ZnPbPAs in P3m1 by PBEsol+D3(BJ) => formation energy 0.11 eV/atom
orthorhombic TaCrH in Amm2 by PBEsol => volume 10.4 Å³/atom
rhombohedral Ta2NbCo9 in R3m by WC => density of states within about 0.4 eV of the Fermi level 1.081 states/eV per atom
tetragonal Pb2ZnTe3 in I4/mmm, under 0.5 GPa by r2SCAN (remark: doubtful) => density of states within about 0.2 eV of the Fermi level 0.061 states/eV per atom
monoclinic Zn2SnGeN4 in Pc, uniaxial strain ε = -1% along [100] by PBEsol => lattice constant a 5.281 Å, lattice constant b 6.599 Å, lattice constant c 5.642 Å, density 6.387 g/cm³, mean distance to the nearest neighbour 1.942 Å, shortest distance from Ge to its first shell of neighbours 1.857 Å
trigonal SnSi5 in P3m1, applied [0001]–[11-20] shear of +3.6% by PET-MAD-S 1.6 (machine-learned potential) => energy relative to the unstrained cell 3.417 meV/atom, shear stress 1.403 GPa
GeSc2SeTe3 in Imm2 by PBE (remark: doubtful: the gap is so narrow that the bands may be inverted) => electron effective mass 0.37 m_e
trigonal W2MoO9 in P-3m1, biaxially strained by +2.4% in the (11-20) plane, cell otherwise fixed by PET-OMat-S (machine-learned potential) => energy relative to the unstrained cell 24.09 meV/atom, mean in-plane stress, positive in tension 10.66 GPa
magnesium monoxide, (111) biaxial strain, ε = -1.5% by LDA => static dielectric constant 9.1 [measured: unstrained MgO (halite, Fm-3m): static permittivity = 9.7]
Fe2CoAg in Pmmm by PET-OMat-S (machine-learned potential) => shear modulus (Hill average) 43.28 GPa, Young's modulus (Hill average) 114.8 GPa, Poisson's ratio (Hill average) 0.327, longitudinal speed of sound in a polycrystal 4.393 km/s, transverse speed of sound in a polycrystal 2.228 km/s, elastic Debye temperature 314.1 K
tetragonal Co2VP2O9 in I4cm by r2SCAN => magnetic moment 0.36 μB/atom
rhombohedral RbLaS2 in R-3m, [0001] axis strained by +1.6%, remaining dimensions unchanged by PBEsol => calculated smallest direct gap 2.716 eV
tetragonal Ba2ZrPbO6 in P4/mmm, uniaxial strain ε = -1.5% along [001] by PBEsol => electron effective mass 0.22 m_e
tetragonal ordered Cd0.5Zn0.5Cl2 in I-4 by HSE06@PBE => calculated band gap 5.01 eV
monoclinic Mo4Se4TeS3 in Cm, [100] axis strained by +3%, remaining dimensions unchanged by PBE+D3(BJ) => electron effective mass 0.61 m_e
FePtPdNi in Pmmm, -4.5% biaxial strain in the (010) plane, other dimensions held by PBEsol => magnetic moment 1.11 μB/atom
tetragonal La2MnAlO6 in P4/mmm by r2SCAN (remark: doubtful) => magnetic moment 0.40 μB/atom
BaCaTi2O6 in P4/mmm, +0.5% uniaxial strain along [110] by PBEsol (remark: doubtful) => hole mass (harmonic mean over directions) 1.171 m_e
rhombohedral InAlO3 in R-3c by PBEsol => lowest optical phonon at the zone centre (negative if imaginary) -139.0 cm⁻¹
rock-salt lead monoselenide by RPBE => volume 31.0 Å³/atom [measured: volume = 28.67 Å³/atom (298 K, diffraction)]
orthorhombic ordered PtGe0.5Si0.5 in Pmma, biaxially strained by +2% in the (001) plane, cell otherwise fixed by PBEsol (remark: doubtful) => energy relative to the unstrained cell 12.45 meV/atom
tetragonal LaSi2NbO8 in I-4m2, (100) biaxial strain, ε = +1.6% by CHGNet 0.3.0+D3(BJ) (machine-learned potential) => energy relative to the unstrained cell 7.658 meV/atom, mean in-plane stress, positive in tension 6.281 GPa
CuAlNI in R3m by PET-OMat-S (machine-learned potential) => formation energy 0.21 eV/atom
rhombohedral chromium germanium tritelluride in R-3 by rev-vdW-DF2 => magnetic moment 0.60 μB/atom [measured: saturation moment per atom = 0.6 μB (layered van der Waals honeycomb, single crystal, 2 K, isothermal magnetization)]